Calculated properties

r2SCAN gives Sc2FeVO6 in R3 (-2.4% biaxial strain in the (0001) plane) (remark: doubtful) a net magnetization of 0.7 μB/atom. OFR2 gives V2Pt2Se5Te3 in P3m1 a net magnetization of 0.2 μB/atom. LDA (VWN) predicts that tetragonal MnPd5Bi in P4/mmm (parallel spins) has a net magnetization of 0.6 μB/atom. LDA predicts that rhombohedral Rh4Fe in R-3m (under 4 GPa pressure) has a net magnetization of 0.5 μB/atom. HSE06 predicts that tetragonal ScCu2O4 in I41/a (with the lattice vectors of GdCu2O4) has a net magnetization of 0.1 μB/atom. GAM gives monoclinic Ba2MnP2O8 in C2/m ((001) plane strained biaxially by -0.8%) a net magnetization of 0.4 μB/atom. PBEsol gives tetragonal FePd6Ir in P4/mmm a net magnetization of 0.4 μB/atom. vdW-DF-C09 predicts that Ti4CrC2N3 in R3m has a net magnetization of 0.2 μB/atom. r2SCAN gives orthorhombic Fe5CoPd3Pt in Pmm2 a net magnetization of 1.9 μB/atom. PBEsol predicts that CsCl-type MnPd (remark: not the ground state) has a net magnetization of 2.2 μB/atom. HSEsol predicts that trigonal Ru3RhCo6 in P3m1 (uniaxially strained by +4.5% along [1-100], zero transverse strain) has a net magnetization of 1.5 μB/atom. revTPSS predicts that FePt4Pd3 in I4/mmm has a net magnetization of 0.7 μB/atom. r2SCAN gives tetragonal Nd2MnReGa2 in P-4m2 a net magnetization of 1.7 μB/atom. r2SCAN predicts that cubic VCd3 in Pm-3m (with the lattice vectors of NbCd3) has a net magnetization of 0.8 μB/atom. PBEsol predicts that monoclinic VSnPtTe6 in Cm has a net magnetization of 0.1 μB/atom. PBEsol gives AuCu3-type GdSn3 (remark: not the ground state) a net magnetization of 1.7 μB/atom. WC gives trigonal Fe3Co2Pd in P-3m1 a net magnetization of 2.1 μB/atom. HSE06 predicts that rhombohedral TlCrF6 in R-3 ((0001) plane strained biaxially by +0.75%) has a net magnetization of 0.4 μB/atom. PBE+U predicts that rhombohedral CaFe3O4 in R-3c has a net magnetization of 0.0 μB/atom. LAK gives RbSbV2O6 in I-42m (at 9 GPa) a net magnetization of 0.2 μB/atom. r²SCAN+D3(BJ) gives trirutile WV2O6 (uniaxial strain ∥ [100]: +1.5%) a net magnetization of 0.4 μB/atom. Experimentally, unstrained NiTiO3 (R-3) has a saturation moment per atom of 0.446 μB (in a saturating field, 1.5 K, pulsed-field magnetisation). HSE06 predicts that rhombohedral NiTiO3 in R32 ((0001) plane strained biaxially by -1.5%) (remark: not the ground state) has a net magnetization of 0.4 μB/atom. mBEEF predicts that tetragonal V8FeCoZn2 in I4/mmm (remark: doubtful) has a net magnetization of 0.2 μB/atom. HSE06 predicts that Sn2FeTe2F2 in P-4m2 (remark: doubtful: the cell isn't fully relaxed) has a net magnetization of 0.0 μB/atom.